DFT results

Task: estimate the DD-r2SCANH result for ClF [No. 14] (pressure: 4.5 GPa).
Answer: calculated Eg^dir 5.398 eV

Task: estimate the r2SCAN result for Nb2Ru [No. 123].
Answer: density of states N(E) averaged over approximately EF ± 0.4 eV 0.889 states/eV per atom and maximum zone-centre phonon frequency ω_max of the modelled cell 269.3 cm^-1

Task: estimate the HSE12+SOC result for CdCuSb [F-43m].
Answer: calculated energy band gap 0.00 eV

Q: What does HSE06 give for InMoZn2 [No. 123]?
A: The density of states N(E) averaged over approximately EF ± 0.2 eV is 0.499 states/eV per atom.

Q: What does SevenNet-0 (machine-learned potential) give for Ag3AsS4 [No. 121]?
A: The incompressibility is 48 GPa.

Task: estimate the PET-OMat-S (machine-learned potential) result for BeCdHgTe3 [No. 156].
Answer: VRH shear modulus G 15.63 GPa, Young's modulus E in the Hill approximation 41.32 GPa, C11 56.94 GPa, C12 27.07 GPa, C13 26.11 GPa and C33 78.78 GPa

Task: estimate the r2SCAN result for AsCdPSn [No. 24] (biaxial ε∥ = -2%, (100) plane).
Answer: strain energy per atom 5.473 meV atom⁻¹ and average of the two in-plane principal stresses (tension taken as positive) -1.667 GPa

Q: What does r2SCAN give for Pd3PtSr2 [No. 166]?
A: The V/N is 20.1 Å^3/atom.

Task: estimate the LDA result for Ag2InTi [No. 99].
Answer: density of states N(E) averaged over approximately EF ± 0.2 eV 0.743 states/eV per atom and ⟨vF⟩ 3.523 10⁵ m/s

Task: estimate the PET-OMat-S (machine-learned potential) result for As2CdMgP2Sn2 [No. 1] (+1.5% uniaxial strain parallel to [100]).
Answer: strain energy per atom 0.902 meV atom⁻¹ and uniaxial stress (tension positive) 0.700 GPa

Experimentally, MgP2Si (I-42d) has a band gap of 2.2 eV.
Q: What does HSE06 give for chalcopyrite MgP2Si [No. 122]?
A: The calculated energy band gap is 2.01 eV.

Q: What does PBEsol give for GaMnPt2 [No. 123] (remark: not the ground state)?
A: The V/N is 14.4 Å^3/atom.

Task: estimate the GFN1-xTB (tight binding) result for CGe3 [No. 160].
Answer: V/N 18.6 Å^3/atom

Measurements on BaS (rock salt, Fm-3m) find a band gap of 3.8 eV.
Task: estimate the HSE06 result for BaS [No. 194].
Answer: calculated energy band gap 2.88 eV

Q: What does PBEsol give for BaF6Fr2Pb [No. 146]?
A: The electron band mass is 0.80 m_0.

Q: What does SG4 give for Cd7ZnSe8 [P3m1]?
A: The electron band mass is 0.06 m_0.

Task: estimate the PBEsol result for Cs2RuBr6 [Fm-3m].
Answer: incompressibility 12 GPa

Q: What does PBEsol give for F6SbTl [No. 12]?
A: The εs is 7.6.

Q: What does r2SCAN give for N2ScV [No. 166] (same cell size and shape as ScTiN2)?
A: The density of states N(E) averaged over approximately EF ± 0.2 eV is 0.495 states/eV per atom, the ⟨vF⟩ is 3.212 10⁵ m/s, the direction-averaged Drude plasma frequency is 3.887 eV, the intraband plasma frequency ωp (E ∥ ab) is 4.290 eV, the c-axis Drude plasma frequency is 2.920 eV and the product of resistivity and electron mean free path, averaged over directions is 12.01 10⁻¹⁶ Ω m².

Experiment gives unstrained Bi2O5Si (orthorhombic, Cmc21) a static permittivity of 30.
Q: What does r2SCAN give for orthorhombic Bi2O5Si [No. 36] (-2% uniaxial strain parallel to [100])?
A: The εs is 35.0.

Experimentally, ScN (Fm-3m) has a volume of 11.46 Å³/atom (diffraction).
Q: What does PBEsol give for ScN [P-6m2]?
A: The V/N is 11.4 Å^3/atom.

Q: What does r2SCAN give for CdHg4Se2Te3 [No. 44] (biaxial ε∥ = +1%, (010) plane)?
A: The lattice constant a is 4.599 Å, the b lattice parameter is 4.512 Å, the cell length c is 32.06 Å, the mass per unit volume is 7.264 g/cm³, the mean nearest-neighbour distance is 2.773 Å and the shortest Hg nearest-neighbour distance is 2.710 Å.

Q: What does r2SCAN give for BeSSe3Zn3 [No. 156] (remark: without LO-TO splitting)?
A: The highest Γ-point phonon frequency is 518 cm^-1.

Task: estimate the WC result for BeZnS2 [P-4m2] (-3% biaxial strain in the (001) plane).
Answer: calculated Eg^dir 3.128 eV

Q: What does HSE06+D3(BJ) give for SnHfS4 [R3m]?
A: The V/N is 21.2 Å^3/atom.

Experimentally, O2W (P21/c) at ambient pressure has a volume of 11.09 Å³/atom (diffraction).
Q: What does PBEsol give for O2W [No. 225] (pressure: 10 GPa)?
A: The V/N is 9.5 Å^3/atom.

Task: estimate the HSE06 result for Al2In4NP5 [No. 6].
Answer: calculated energy band gap 0.44 eV

Task: estimate the PBEsol result for Au2IrZn3 [No. 123].
Answer: incompressibility 164 GPa

Task: estimate the PBEsol result for Ge2MgP4Zn [No. 82] (same cell size and shape as MgCdGe2P4) (remark: without LO-TO splitting).
Answer: highest Γ-point phonon frequency 366 cm^-1

Task: estimate the LAK result for Cd5Te6Zn [No. 157] (remark: doubtful: it includes the strain energy of another functional's geometry).
Answer: mixing energy relative to ZnTe and CdTe in the P63mc structure 4.069 meV atom⁻¹

Q: What does HSE06 give for C2NTi3 [No. 164]?
A: The density of states N(E) averaged over approximately EF ± 0.2 eV is 0.170 states/eV per atom.

Q: What does HSE06+D3(BJ) give for CaClF [No. 166]?
A: The maximum zone-centre phonon frequency ω_max of the modelled cell is 356.5 cm^-1.